{"compound": "NaLuTe2", "space_group": "P63/mmc", "method": "PBEsol", "bulk modulus [GPa]": 33}
{"compound": "Lu3Ru2Pt", "space_group": "P4/mmm", "method": "MACE-MPA-0 (machine-learned potential)", "energy of formation [eV per atom]": -0.79}
{"compound": "Zr3SnN", "space_group": "Cmcm", "method": "MACE-MPA-0 (machine-learned potential)", "bulk modulus [GPa]": 143}
{"compound": "Pt5Ge", "space_group": "Cmmm", "method": "LDA", "remark": "doubtful: it includes the strain energy of another functional's geometry", "energy of formation [eV per atom]": -0.14}
{"compound": "VPbO2", "space_group": "R-3m", "method": "r²SCAN+SOC", "density of states within about 0.2 eV of the Fermi level [states/eV per atom]": 0.554, "largest spin moment on one atom [μB]": 1.721, "largest orbital moment on one atom, in size [μB]": 0.031}
{"compound": "Zr5Sn4", "space_group": "P63/mcm", "method": "r2SCAN", "density [g/cm³]": 7.691, "mean distance to the nearest neighbour [Å]": 2.923, "lattice constant a [Å]": 8.829, "lattice constant c [Å]": 5.955, "mean distance from the Sn site to its first shell of neighbours [Å]": 3.044, "experimental value": "a = 8.765 Å (hexagonal Ti5Ga4-like filled Mn5Si3 type (Ti5Si4 type in paper), powder XRD)"}
{"compound": "ordered Mg0.5Hg0.5S", "space_group": "C2/c", "method": "HSE06", "theoretical band gap [eV]": 2.89}
{"compound": "CdHg2ZnTe4", "space_group": "I-4", "method": "CAM-B3LYP", "theoretical smallest direct gap [eV]": 2.943}
{"compound": "WSSe", "space_group": "P3m1", "system": "P3m1 order with 20% unlike pairs", "method": "rev-vdW-DF2", "theoretical band gap [eV]": 0.65, "experimental value": "WSSe (R3m): optical gap 1.77 eV (film, 1 layer, 295 K, micro-photoluminescence peak)"}
{"compound": "TlGeS3", "space_group": "P-31m", "method": "PET-OMAD-S+D3(BJ) (machine-learned potential)", "volume [Å³ per atom]": 21.3}
{"compound": "HfSn2S6", "space_group": "C2/m", "method": "MS1", "remark": "doubtful: it includes the strain energy of another functional's geometry", "energy of formation [eV per atom]": -0.77}
{"compound": "delafossite CuGaO2", "space_group": "R-3m", "method": "r2SCAN", "volume [Å³ per atom]": 11.0, "experimental value": "volume 11.32 Å³/atom (diffraction)"}
{"compound": "FeMn2S4", "space_group": "C2/m", "method": "HSE06", "remark": "doubtful: the cell isn't fully relaxed", "volume [Å³ per atom]": 16.9}
{"compound": "MoSiO2", "space_group": "P3m1", "system": "under 2 GPa pressure", "method": "r²SCAN+rVV10", "density of states within about 0.2 eV of the Fermi level [states/eV per atom]": 0.294, "mean Fermi velocity [10⁵ m/s]": 5.988}
{"compound": "FeNi7", "space_group": "P-6m2", "method": "r2SCAN", "volume [Å³ per atom]": 10.7}
{"compound": "Rb2MoOCl5", "space_group": "I4mm", "system": "at the lattice parameters of K2MoOCl5", "method": "r2SCAN", "net moment [μB per atom]": 0.11}